DFT results

According to optB88-vdW, Ta2O5 in Cmmm has a calculated lowest direct bandgap of 2.912 eV. In experiments on Ta2O5 (Amm2), the band gap is 4.0 eV (powder, diffuse reflectance).
According to r²SCAN+D3(BJ), Ti3HfCN3 in I4mm has an average DOS within approximately ±0.2 eV of the Fermi level of 0.336 states/eV per atom.
At the RPA@r²SCAN level, Li2H6SO3 in Amm2 (remark: doubtful: the cell and its end members may not have kept one structure) shows an energy relative to the composition-weighted average of LiH3O2 and LiH3S2 in their C2/m forms of 24.48 meV atom⁻¹.
At the rev-vdW-DF2 level, 1T-HfS2 in P-3m1 (at 1.5 GPa) shows an atomic volume of 21.3 Å3/atom.
According to r²SCAN+D3(BJ), Sr2SnO4 in Cmce (biaxial ε∥ = -2%, (100) plane) has a ΔE vs. the undeformed cell of 9.826 meV atom⁻¹ and a half-trace of the in-plane stress tensor (compression negative) of -5.493 GPa.
At the HISS+SOC level, Ta2ZrWC3 in R3m shows a calculated band gap of 0.00 eV.
According to r2SCAN meta-GGA, Ti3TaN2 in Imm2 (remark: doubtful: the average over energy may be far from the value at the Fermi level itself, and can even change the other way) has an average DOS within approximately ±0.2 eV of the Fermi level of 0.495 states/eV per atom.
According to rev-vdW-DF2, Ca2AgCd in Fm-3m has a formation energy of -0.35 eV/atom.
According to DD-PBE0, CsGaF4 in P4/mmm has a calculated band gap of 10.97 eV.
According to DFT (PBEsol), Cd2B in P-3m1 (on the lattice of Mg2B) has a lowest zone-center optical phonon frequency (negative if imaginary) of 32.09 cm-1.
According to optB88-vdW, CuAg2In in I4/mmm has a formation energy of 0.04 eV/atom.
At the vdW-DF-cx level, SrAgIn in C2/m shows an atomic volume of 27.0 Å3/atom.